We ran SevenNet-l3i5+D3(BJ) (machine-learned potential) on Ba2OsBiO6 (R-3) (at 6 GPa) (remark: not the ground state) and found that its volume per atom is 14.9 Å3/atom.
When Lu₂In₂S (No. 166) is calculated with vdW-DF2, the volume per atom is 27.1 Å3/atom.
We ran MACE-MPA-0 (machine-learned potential) on Ba₂TaSnO₆ (No. 123) (+1.5% uniaxial strain along [110]) and found that its volume per atom is 15.2 Å3/atom.
When Zr₃Ge (No. 221) is calculated with r2SCAN+rVV10, the volume per atom is 20.2 Å3/atom.
When CaNi₄S₄O₄ (No. 12) is calculated with HSE06, the volume per atom is 13.6 Å3/atom.
We ran r²SCAN on Mg₂Cd₂ZnSe₅ (No. 44) and found that its volume per atom is 26.5 Å3/atom.
We ran PET-OMat-S (machine-learned potential) on W₄C₃ (No. 160) and found that its volume per atom is 11.4 Å3/atom.
We ran PET-OMAD-S (machine-learned potential) on Ga-III (No. 139) and found that its volume per atom is 17.7 Å3/atom. In experiments on Ga (Cmcm), the volume is 18.63 Å³/atom (220 K, diffraction).
We ran r2SCAN+D3(BJ) on TiV₂Sb (No. 131) and found that its volume per atom is 15.3 Å3/atom.
When TaPdCu (No. 187) is calculated with MACE-MPA-0 (machine-learned potential), the volume per atom is 15.0 Å3/atom.
We ran r²SCAN on CsMgAs (No. 129) and found that its volume per atom is 31.1 Å3/atom.
When Zn₅S₃Se₂ (No. 160) is calculated with r²SCAN, the volume per atom is 20.8 Å3/atom.
We ran PBEsol on Be2Zn2S3Te (Amm2) (at 4 GPa) and found that its volume per atom is 17.7 Å3/atom.
When AgB (No. 164) is calculated with PBEsol, the volume per atom is 12.3 Å3/atom.
When rock-salt CaO (Fm-3m) is calculated with AM05, the volume per atom is 13.7 Å3/atom. As measured, it has a volume of 13.91 Å³/atom (diffraction).
When In6WO12 (R-3) (+3% biaxial strain in the (0001) plane) is calculated with PBEsol, the volume per atom is 12.7 Å3/atom. As measured, unstrained In6WO12 (R-3) has a volume of 12.19 Å³/atom (diffraction).